Computed values

r²SCAN+rVV10 predicts that cubic Ba2O6WZn (Fm-3m) has a volume of 13.3 Å³/atom. Measurements on it find a volume of 13.37 Å³/atom (diffraction). r²SCAN predicts that tetragonal Si3Yb5 (I4/mcm) has a shear modulus of 40 GPa and a Young's modulus of 96 GPa. r²SCAN gives the neutral V(O) defect in rhombohedral La3O6Sc (R-3) a change of the net moment by a vacancy of 0.00 μB. r²SCAN predicts that cubic BInTi3 (Pm-3m) has a density of 5.54 g/cm³, an energy above competing phases of 21 meV/atom, a cohesive energy of 5.00 eV/atom and a states at Fermi level of 0.29 per eV per atom. r²SCAN+rVV10 gives orthorhombic InSe5Sr2Tm (Cmc2_1) a volume of 27.1 Å³/atom. r²SCAN+rVV10 predicts that tetragonal Hf4N4Ti (I4/m) has an elongation of the equilibrium shape of 1, a flatness of the equilibrium shape of 1.051, a share of the equilibrium shape on its main form of face of 53 %, a mean surface energy of the equilibrium shape of 2.10 J/m², a formation energy of a 5 nm particle of -1.562 eV per atom and a sphericity of the equilibrium shape of 0.86. r²SCAN+rVV10 predicts that hexagonal B2CaKPt6 (P6/mmm) has a shear modulus of 51 GPa and a Young's modulus of 140 GPa. r²SCAN+rVV10 gives the (11-20) surface of 24R-SiC (R3m) a semilocal electron affinity of 4.12 eV and a semilocal ionisation energy of 6.17 eV. Experimentally, SiC (6H, P63mc) has an electron affinity of 3.8 eV. Experimentally, SiC (phase not stated) has an ionisation energy of 6.5 eV (approximate value). r²SCAN+rVV10 predicts that orthorhombic NS4Sc5 (Immm) has a density of 3.75 g/cm³, an energy above competing phases of 95 meV/atom, a cohesive energy of 5.91 eV/atom and a states at Fermi level of 0.50 per eV per atom. HSE gives trigonal BaCu4S4 (P-3m1) a computed band gap of 0.00 eV. r²SCAN+U+rVV10 predicts that alpha-Cu3V2O8 (P-1) has a computed least direct gap of 1.11 eV. r²SCAN gives the (20-3) face of monoclinic Nb4RuTa4 (C2/m) a work function of 3.62 eV. r²SCAN+rVV10 predicts that triclinic As16S17 (P1) has an elongation of the equilibrium shape of 1.1 and a share of the equilibrium shape on its main form of face of 20 %. r²SCAN gives the (20-1) face of monoclinic C3N2Zr8 (C2/m) a surface energy of 1.79 J/m2. r²SCAN predicts that the (5-4-13) face of rhombohedral Nb8Rh (R-3) has a surface energy of 2.59 J/m2. the study of a defect (r²SCAN, against HSE06's band edges) predicts that the Se(i) defect in orthorhombic HfO5Y2 (Cmcm) has a defect's formation energy in mid-gap, under the growth that favours it of 1.81 eV and an interstitial's formation energy in mid-gap, from its element of 1.81 eV.